The $\mathrm{V_{C}}$ (q = 0) defect (site 5 of 5) in Al4 C5 Hf1 Zr1 (No. 160) (33-atom cell) was studied in LDA, where its average outward movement of the atoms coordinating the defect site equals 0.092 angstrom and its max. displacement of host atoms equals 0.483 angstrom.
Within MACE-MPA-0+D3(BJ) (machine-learned potential), Mo1 S4 Se2 Te2 W3 (No. 6) is found to have an incompressibility of 58 GPa.
Within PBE, Ni2 O3 (No. 167) is found to have a magnetic moment of 0.20 μB/atom.
The (11$\bar{2}$0) surface plane of As1 Li3 (No. 191) (4.5 Å film) was studied in HSE06@PBE, where its ionisation energy equals 3.89 eV.
Within r2SCAN, the (11$\bar{2}$0) surface plane of Al1 N4 Sc3 (No. 166) (7.8 Å film) is found to have a surface formation energy of 2.92 J m⁻².
Within revPBE+D3(BJ), Ca3 Ga8 (No. 71) is found to have an average DOS within approximately ±0.4 eV of the Fermi level of 0.353 states/eV per atom.
Within MACE-MPA-0 (machine-learned potential), the (1 1 0) surface plane of half-Heusler LuPtBi (No. 216) (7.1 Å film) is found to have a surface formation energy of 0.92 J m⁻².
H8 La1 O8 Y7 (No. 99) was studied in PBE, where its E$_{mix}$ (ref. LaOH and YOH, both P4/nmm) equals 10.16 meV/atom.
The $\mathrm{Ge_{Si}}$ defect in α-cristobalite SiO$_{2}$ (1 in 8) was studied in PBE+D3 (remark: doubtful: it includes the strain energy of another functional's geometry), where its substitution energy E$_{sub}$ equals 3.80 eV.
Within rSCAN, the (110) surface of 3C-SiC (F-43m) (6.2 Å film, hydrogen-capped) is found to have a calculated bandgap of 2.86 eV. Measurements on bulk SiC (cubic, F-43m) find a band gap of 2.42 eV.
A two-dimensional crystal of 2H ε-GaSe (2 layers) was studied in optB86b-vdW, where its calculated smallest direct gap equals 1.481 eV. Experimentally, bulk GaSe (P-6m2) has a smallest direct gap of 2.13 eV (10 K, quoted from Cingolani 1988).
The (10$\bar{1}$0) surface plane of Mn1 Se1 (No. 194) (13.1 Å film) was studied in PBEsol (remark: not the ground state), where its E$_{vac}$ − E$_{F}$ equals 4.79 eV.
Within PBEsol, the $\mathrm{Si_{Ge}}$ defect in Ag2 Ge1 Li4 Zn1 (No. 160) (1 in 4) is found to have a lattice parameter along the a axis of 4.362 angstrom, a c of 21.37 angstrom, a mean distance between the dopant and its 8 nearest neighbours of 2.630 angstrom and a change in cell volume per atom of -0.718 %.
Within r2SCAN, the (10$\bar{1}$0) surface plane of N1 Zr1 (No. 194) (8.2 Å film) is found to have an E$_{vac}$ − E$_{F}$ of 4.02 eV. When N1 Zr1 (Fm-3m) is measured, the work function is 3.9 eV.
The $\mathrm{Pb_{Ga}}$ defect in Ga2 Ta3 (No. 127) (1 in 12) was studied in PET-OMat-S (machine-learned potential), where its substitution energy E$_{sub}$ equals 2.94 eV.
Within PBEsol, Hf1 N3 Ti2 (No. 164) is found to have a V/N of 10.0 Å³ per atom.